DFT results

According to r²SCAN+D4+SOC, Cs₂NaNF₆ (Fm3̄m) has an electron effective mass of 1.64 m_e.
At the DFT (r2SCAN) level, NbSe (P63/mmc) shows a C13 of 125.3 GPa, a C33 of 291.7 GPa, a C44 of 146.2 GPa, a Poisson's ratio ν_H in the Hill approximation of 0.274, a longitudinal sound velocity v_l (polycrystalline) of 5.773 km s⁻¹ and a polycrystalline transverse sound velocity of 3.222 km s⁻¹.
At the DFT-PBEsol level, Hf₂Ti₄NiSb (Pm) shows an atomic volume of 17.1 A^3/atom.
According to MS1, Bi₂Ge₃S₃Te₃ (R3m) has an electronic density of states near the Fermi level (within about 0.4 eV) of 0.261 states/eV per atom.
At the B1WC level, coloradoite (HgTe) ((110)-plane biaxial strain: -2%) shows an atomic volume of 33.4 A^3/atom. In experiments on unstrained HgTe (F-43m), the volume is 33.70 Å³/atom (diffraction).
According to DFT-PBEsol, Mn₂B (I4/mcm) (uniaxial strain ε = +1.5% along [100]) has an electronic density of states near the Fermi level (within about 0.2 eV) of 0.786 states/eV per atom, a strain energy of 2.247 meV atom⁻¹ and an applied uniaxial stress (σ > 0 for tension) of 6.035 GPa.
According to HSE06+D3, C2H3P (Cmc21) (at 4.5 GPa) has an atomic volume of 10.2 A^3/atom.
At the DFT (LDA) level, Bi₆S₂Te₇ (C2/m) (remark: doubtful: it relaxed to a cell whose proportions differ from the given one's by over 8%) shows a ΔE_f of -0.26 eV per atom.
According to DFT (r2SCAN), cubic perovskite NaTaO₃ has a Poisson's ratio ν_H in the Hill approximation of 0.260, a longitudinal sound velocity v_l (polycrystalline) of 7.421 km s⁻¹, a polycrystalline transverse sound velocity of 4.226 km s⁻¹ and a θ_D^el of 606.2 K.
At the DFT (r2SCAN) level, Sr₃WO₆ (C2/m) ((010)-plane biaxial strain: -1%) shows a calculated electronic band gap of 3.37 eV.
At the SCAN level, Lu₃InC (Pm3̄m) shows a ΔE_f of -0.72 eV per atom.
According to DFT-PBEsol, Y6Ir4AgAu (I4/mmm) (on the lattice of Y6Cu4AgAu) has an electronic density of states near the Fermi level (within about 0.4 eV) of 0.585 states/eV per atom, a modulus of rigidity (Hill average) of 37.19 GPa, a VRH Young's modulus of 99.76 GPa, a C11 of 162.6 GPa, a C12 of 80.61 GPa and a C13 of 79.60 GPa.
At the PET-OMat-S (machine-learned potential) level, Ag₂PdSn (P3m1) shows a C44 of 20.41 GPa, a Poisson's ratio ν_H in the Hill approximation of 0.409, a longitudinal sound velocity v_l (polycrystalline) of 3.184 km s⁻¹, a polycrystalline transverse sound velocity of 1.246 km s⁻¹ and a θ_D^el of 157.0 K.
At the PET-OMat-S (machine-learned potential) level, W₄SO₇ (R3) shows an atomic volume of 12.2 A^3/atom.
At the LAK level, KGdRu2O6 (P4/mmm) (on the lattice of KLaRu2O6) (remark: doubtful: the cells may be in different spin or electronic states, so their differences needn't come from the stated change) shows an electronic density of states near the Fermi level (within about 0.2 eV) of 0.308 states/eV per atom.
At the HISS level, Ni₈As₂P (C2/m) shows an electronic density of states near the Fermi level (within about 0.4 eV) of 0.258 states/eV per atom.
According to rev-vdW-DF2, CdI2-type SiS₂ (under +2.25% shear between [0001] and [112̄0]) has a strain energy of 0.312 meV atom⁻¹ and a shearing stress (τ) of 0.244 GPa.
According to DFT-PBEsol, AgAuCu₄ (C2/m) (uniaxial strain ε = -1% along [010]) has an atomic volume of 13.4 A^3/atom.
According to DFT-PBEsol, tetragonal CsO₂ ((001)-plane biaxial strain: -1.2%) (remark: without LO-TO splitting) has a highest phonon wavenumber at q = 0 (without LO–TO splitting) of 1189 cm^-1. In experiments on unstrained CsO2 (I4/mmm), the highest zone-centre phonon is 1136 cm⁻¹ (single crystal, Raman).
According to vdW-DF2, IrGe (Pnma) has an atomic volume of 18.0 A^3/atom. When it is measured, the volume is 15.37 Å³/atom (diffraction).
At the hybrid DFT (HSE06) level, anti-ReO3 Cu₃N ((110)-plane biaxial strain: +0.8%) shows a calculated electronic band gap of 0.88 eV. Measurements on unstrained Cu3N (anti-ReO3, Pm-3m) find an optical gap of 1.92 eV (UV-vis absorption).
At the PET-OMAD-S (machine-learned potential) level, Ge₃Pb₆C (R3m) shows a bulk elastic modulus of 39 GPa.
At the HISS level, V₄ZnAlC₂ (P6̄m2) (uniaxial strain ε = +1% along [11̄00]) shows a calculated electronic band gap of 0.00 eV.
At the PET-OMat-S (machine-learned potential) level, RhNiSi₃Ge (P2₁/m) shows a ΔE_f of -0.36 eV per atom.
At the DFT-PBEsol level, CoAgCu₅ (R3m) shows an electronic density of states near the Fermi level (within about 0.2 eV) of 0.503 states/eV per atom, a spin polarization P close to the Fermi level of -38.88 % and a highest spin magnetic moment among all atomic sites of 1.629 Bohr magnetons.
According to DFT (r2SCAN), Pt₇Al (Fm3̄m) (uniaxial strain ε = +2% along [111]) has a strain energy of 3.819 meV atom⁻¹ and an applied uniaxial stress (σ > 0 for tension) of 4.199 GPa.
According to r²SCAN+D3(BJ)-ATM, C2N2S (Pbca) (+1% biaxial strain in the (100) plane) has a strain energy of 0.221 meV atom⁻¹ and an average in-plane stress (σ_xx + σ_yy)/2 (tensile > 0) of 0.197 GPa.
At the MACE-MPA-0 (machine-learned potential) level, Zn₇Se₅Te₂ (R3m) shows a modulus of rigidity (Hill average) of 22.67 GPa, a VRH Young's modulus of 59.22 GPa, a C11 of 87.11 GPa, a C12 of 35.39 GPa, a C13 of 29.10 GPa and a C33 of 96.58 GPa.
At the hybrid DFT (HSE06) level, NbInF₃ (Pm3̄m) shows a frequency of the lowest Γ-point optical mode (negative values denote imaginary frequencies) of -54.63 cm^-1.
According to DFT-PBEsol, BaSrSc₄O₈ (P3̄1m) (lattice fixed to that of BaSrAl₄O₈) has a calculated electronic band gap of 4.50 eV.
At the DFT (r2SCAN) level, cubic CaF₂ (uniaxial strain ε = -1% along [111]) shows an atomic volume of 13.4 A^3/atom. In experiments on unstrained CaF2 (Fm-3m), the volume is 13.59 Å³/atom (diffraction).
At the hybrid DFT (HSE06) level, CrMnCo₄Al₂ (R3̄m) shows a magnetization M of 1.12 μB/atom.